BaIrGeO6 (P312) / DFT-PBEsol (remark: not the ground state; doubtful) / C44 33.22 GPa / VRH Poisson's ratio 0.333 / isotropic aggregate VP 4.844 km/s / vt (polycrystal) 2.424 km/s / θD^el 332.5 K
tetragonal Al₄AsSe₃ (I4/mmm) / SevenNet-0 (machine-learned potential) / C44 23.41 GPa / VRH Poisson's ratio 0.309 / isotropic aggregate VP 5.114 km/s / vt (polycrystal) 2.689 km/s / θD^el 337.9 K
tetragonal CaHO₂V (P4/mmm) / SevenNet-l3i5 (machine-learned potential) (remark: not the ground state; doubtful: it relaxed to a cell whose proportions differ from the given one's by over 8%) / C44 22.05 GPa / VRH Poisson's ratio 0.387 / isotropic aggregate VP 7.555 km/s / vt (polycrystal) 3.239 km/s / θD^el 485.6 K
rhombohedral Pb₃SeSn₂Te₄ (R3m) / PET-OMAD-S (machine-learned potential) / C44 41.64 GPa / VRH Poisson's ratio 0.286 / isotropic aggregate VP 3.022 km/s / vt (polycrystal) 1.655 km/s / θD^el 174.1 K
tetragonal CaCu₂SiTe₄ (I4̄2m) / DFT (LDA) / C44 -24.53 GPa
hexagonal Al₃Ta₄ (P6/mmm) / PET-MAD-S 1.6 (machine-learned potential) / C44 96.65 GPa / VRH Poisson's ratio 0.233 / isotropic aggregate VP 5.302 km/s / vt (polycrystal) 3.128 km/s / θD^el 405.7 K
trigonal In₂O₆W (P3̄1m) / HSE12+SOC / C44 133.8 GPa / largest normal-mode wavenumber at the simulation cell's Brillouin-zone center 869.4 1/cm / VRH Poisson's ratio 0.291 / isotropic aggregate VP 6.788 km/s / vt (polycrystal) 3.687 km/s / θD^el 540.2 K
tetragonal AsCaHMg (P4/nmm) / PET-OMAD-S (machine-learned potential) / C44 33.30 GPa / VRH Poisson's ratio 0.200 / isotropic aggregate VP 5.270 km/s / vt (polycrystal) 3.226 km/s / θD^el 407.0 K
In2Al3P3As2 (R3m) / PET-OMAD-S (machine-learned potential) / C44 28.56 GPa / VRH Poisson's ratio 0.293 / empirically estimated Vickers hardness 5.014 GPa / isotropic aggregate VP 5.365 km/s / vt (polycrystal) 2.904 km/s / θD^el 337.6 K
tetragonal Cr₄Ga (I4/m) / MACE-MPA-0 (machine-learned potential) / C44 114.7 GPa / VRH Poisson's ratio 0.229 / isotropic aggregate VP 6.482 km/s / vt (polycrystal) 3.844 km/s / θD^el 548.2 K
trigonal AlAsIn₂N₂ (P3m1) / PET-OMat-S (machine-learned potential) / C44 20.40 GPa / VRH Poisson's ratio 0.365 / empirically estimated Vickers hardness 3.907 GPa / isotropic aggregate VP 4.695 km/s / vt (polycrystal) 2.163 km/s / θD^el 276.9 K
trigonal Cl₆CsMnSc (P312) / DFT-PBEsol / C44 6.34 GPa / largest on-site spin moment 4.432 Bohr magnetons / VRH Poisson's ratio 0.326 / isotropic aggregate VP 3.176 km/s / vt (polycrystal) 1.613 km/s / θD^el 171.0 K
tetragonal AgGaMg₂S₄ (I4̄2m) / DFT-PBEsol / C44 26.64 GPa / largest normal-mode wavenumber at the simulation cell's Brillouin-zone center 352.5 1/cm / VRH Poisson's ratio 0.361 / isotropic aggregate VP 5.154 km/s / vt (polycrystal) 2.404 km/s / θD^el 288.7 K
rhombohedral Hg₆S₅Se (R3m) / DFT-PBEsol / C44 13.04 GPa / VRH Poisson's ratio 0.379 / isotropic aggregate VP 3.199 km/s / vt (polycrystal) 1.412 km/s / θD^el 160.4 K
tetragonal AuNiTe (P4/nmm) / MACE-MPA-0 (machine-learned potential) / C44 7.63 GPa / VRH Poisson's ratio 0.419 / isotropic aggregate VP 2.854 km/s / vt (polycrystal) 1.065 km/s / θD^el 134.5 K
SrCaHg2Sn2 (P3m1) / PET-OMAD-S (machine-learned potential) / C44 33.77 GPa / VRH Poisson's ratio 0.247 / isotropic aggregate VP 3.205 km/s / vt (polycrystal) 1.857 km/s / θD^el 205.5 K
Al3NP2 (P3m1) / PET-MAD-S 1.6+D3(BJ) (machine-learned potential) / C44 53.35 GPa / VRH Poisson's ratio 0.264 / empirically estimated Vickers hardness 8.506 GPa / isotropic aggregate VP 8.203 km/s / vt (polycrystal) 4.649 km/s / θD^el 602.6 K
tetragonal Ag₄Sn (I4/m) / MACE-MPA-0 (machine-learned potential) / C44 27.49 GPa / VRH Poisson's ratio 0.379 / isotropic aggregate VP 3.121 km/s / vt (polycrystal) 1.379 km/s / θD^el 173.2 K
trigonal ordered In₀.₅Al₀.₅N (P3m1) / PET-OMAD-S (machine-learned potential) / C44 58.78 GPa / VRH Poisson's ratio 0.307 / empirically estimated Vickers hardness 10.67 GPa / isotropic aggregate VP 6.816 km/s / vt (polycrystal) 3.598 km/s / θD^el 510.4 K
trigonal MoO₆RbTe (P312) / PET-OMat-S (machine-learned potential) / C44 11.42 GPa / VRH Poisson's ratio 0.362 / isotropic aggregate VP 3.936 km/s / vt (polycrystal) 1.832 km/s / θD^el 236.1 K
cubic MgNi₂Ta (Fm3̄m) / DFT-PBEsol / C44 86.78 GPa / VRH Poisson's ratio 0.326 / isotropic aggregate VP 5.144 km/s / vt (polycrystal) 2.613 km/s / θD^el 365.0 K
tetragonal Al₂AuTi (P4/mmm) / MACE-MPA-0 (machine-learned potential) / C44 85.30 GPa / VRH Poisson's ratio 0.275 / isotropic aggregate VP 5.359 km/s / vt (polycrystal) 2.986 km/s / θD^el 395.7 K
tetragonal CdHgSe₄Zn₂ (I4̄2m) / PET-OMat-S (machine-learned potential) / C44 27.91 GPa / largest normal-mode wavenumber at the simulation cell's Brillouin-zone center 192.6 1/cm / VRH Poisson's ratio 0.319 / isotropic aggregate VP 3.591 km/s / vt (polycrystal) 1.852 km/s / θD^el 206.3 K
Au2Cd3 (P-3m1) / PET-OMat-S (machine-learned potential) / C44 14.61 GPa / VRH Poisson's ratio 0.433 / isotropic aggregate VP 2.720 km/s / vt (polycrystal) 0.936 km/s / θD^el 113.0 K
tetragonal ordered W₀.₃₇₅Mo₀.₆₂₅ (P4mm) / PET-MAD-S 1.6 (machine-learned potential) / C44 102.7 GPa / VRH Poisson's ratio 0.279 / isotropic aggregate VP 5.036 km/s / vt (polycrystal) 2.789 km/s / θD^el 368.1 K
Cd7S2Te5 (R3m) / Stillinger-Weber (force field) / C44 21.69 GPa / VRH Poisson's ratio 0.286 / isotropic aggregate VP 3.723 km/s / vt (polycrystal) 2.039 km/s / θD^el 215.1 K
tetragonal NiO (nickel oxide) (P4₂/mmc) / PET-OMAD-S (machine-learned potential) / C44 45.60 GPa / largest normal-mode wavenumber at the simulation cell's Brillouin-zone center 668.8 1/cm / VRH Poisson's ratio 0.374 / isotropic aggregate VP 6.528 km/s / vt (polycrystal) 2.928 km/s / θD^el 463.9 K [measured: NiO (Fm-3m): longitudinal speed of sound 6.6 km/s (293 K), transverse speed of sound 3.65 km/s (298 K); NiO (R-3m): Poisson's ratio 0.28 (single crystal, 298 K, Voigt-Reuss-Hill average of measured pseudocubic elastic constants); NiO (phase not stated): Debye temperature 595 K (limit T to 0 K)]
rhombohedral As₂In₅N₂Sb (R3m) / PET-OMAD-S (machine-learned potential) / C44 18.53 GPa / VRH Poisson's ratio 0.350 / empirically estimated Vickers hardness 3.217 GPa / isotropic aggregate VP 3.886 km/s / vt (polycrystal) 1.867 km/s / θD^el 217.4 K
tetragonal PPdSr (I4₁md) / MACE-MPA-0 (machine-learned potential) / C44 29.25 GPa / VRH Poisson's ratio 0.310 / isotropic aggregate VP 4.494 km/s / vt (polycrystal) 2.357 km/s / θD^el 279.7 K
tetragonal HgK₂Se₄Si (I4̄2m) / PET-MAD-S 1.6 (machine-learned potential) / C44 8.77 GPa / VRH Poisson's ratio 0.281 / isotropic aggregate VP 2.896 km/s / vt (polycrystal) 1.598 km/s / θD^el 175.6 K
tetragonal CuGaHg₂Te₄ (I4̄2m) / DFT (LDA) / C44 27.72 GPa / VRH Poisson's ratio 0.332 / isotropic aggregate VP 3.305 km/s / vt (polycrystal) 1.656 km/s / θD^el 178.0 K
HfTiMoZn (F-43m) / DFT-PBEsol / C44 49.13 GPa / direction-averaged Drude plasma frequency 4.436 eV / ρ × λ (directional average) 8.879 10⁻¹⁶ Ω m² / VRH Poisson's ratio 0.386 / isotropic aggregate VP 4.558 km/s / vt (polycrystal) 1.966 km/s